DFT results

compound & space group & system & lab value & method & remark & result \\
\hline
ordered Hf0.5Zr0.5O2 & - & two-dimensional structure & - & GGA-PBEsol & - & electron affinity 3.36 eV \\
BAlNP & R3m & biaxially strained by -1% in the (0001) plane & - & r2SCAN meta-GGA & - & calculated smallest direct gap 2.020 eV \\
HfSi3O8 & R3m & - & - & r2SCAN meta-GGA & - & calculated band gap 5.05 eV \\
Mg2ScGa3O8 & Cm & +1.5% biaxial strain in the (001) plane & - & MACE-MPA-0+D3(BJ) (machine-learned potential) & - & volume 11.2 Å³/atom \\
AlGa5N6 & Cm & - & - & GFN1-xTB (tight binding) & without LO-TO splitting & highest zone-center phonon 514 cm-1 \\
La2TeO6 & R-3 & - & La2TeO6 (P212121): optical gap 4.3 eV (roughly, at an unstated temperature, from a diffuse-reflectance Tauc plot, on a powder) & HSE06 hybrid DFT & - & calculated smallest direct gap 5.594 eV \\
SnSeO4 & Pnma & at the lattice parameters of SnSO4 & - & r²SCAN+rVV10 & - & calculated smallest direct gap 3.551 eV \\
ordered GeS0.5Se0.5 & Pmn21 & - & - & DFT-LDA & - & lowest optical phonon at the zone centre (negative if imaginary) 43.88 cm⁻¹ \\